DFT results

Ba₅Ta₂O₁₀ in Ama2, no. 40 by r2SCAN -> density 6.86 g cm⁻³, cohesive energy of the solid 6.38 eV atom⁻¹
Zn₂I₃F in Cmc2₁, no. 36 by HSE06 -> calculated bandgap energy 3.0 eV
MgNbRhZn in F-43m by HSE06 -> calculated minimum direct band gap 0.96 eV, calculated band gap with SOC 0.95 eV
Ta₃AsS₃ in P6₃/m, no. 176 by r2SCAN -> formation energy per atom -1.0 eV atom⁻¹
ordered Hf₀.₂₅Zr₀.₇₅SnO₃ in P1, no. 1 by HSEsol -> cell volume per atom 14 Å3/atom
Sr₂Pt₂Al in Immm, no. 71 by r2SCAN -> net magnetic moment μ 0.0 μB/atom
Mg₄N₂S in Fd3̄m, no. 227 by G0W0 from r2SCAN -> calculated smallest direct gap from G0W0 with spin-orbit coupling 3.98 eV, calculated G0W0+SOC direct–fundamental gap difference 0.00 eV
CsTa14Si14N35 in P3 by r2SCAN -> net magnetic moment μ 0.0 μB/atom
olivine-type calcium thiosilicate, Na substitutional on Ca by the study of a defect (r2SCAN+rVV10, against HSE06's band edges, with one trapped carrier's self-interaction removed) -> mid-gap defect formation energy in the most favourable chemical-potential limit -0.17 eV
TaSi₄ in C222, no. 21 by r2SCAN -> net magnetic moment μ 0.0 μB/atom
Li₂Ba₂AgAsTe₂ in P3m1, no. 156 by r2SCAN+rVV10 -> net magnetic moment μ 0.0 μB/atom
AlSbO₃ in P6₃22, no. 182 by r2SCAN+rVV10 -> density 4.71 g cm⁻³, ΔE vs. competing phases 1 meV atom⁻¹, cohesive energy of the solid 5.43 eV atom⁻¹
ZnHfTiO₅ in Pmma, no. 51 by HSE06 -> calculated minimum direct band gap 4.26 eV
Zr4TiCN4 in I4/m by r2SCAN -> modulus of elasticity in shear 166 GPa, Young's modulus 410 GPa; vs measured: Zr4TiCN4 (alloy, Fm-3m): Young's modulus 430 GPa (sound velocity)
V5Ge3 in P63/mcm, (0001) surface by r2SCAN -> γ_surf 1.7 J/m²
HfAsN (021) surface in Cmcm, no. 63 by r2SCAN -> γ_surf 0.8 J/m²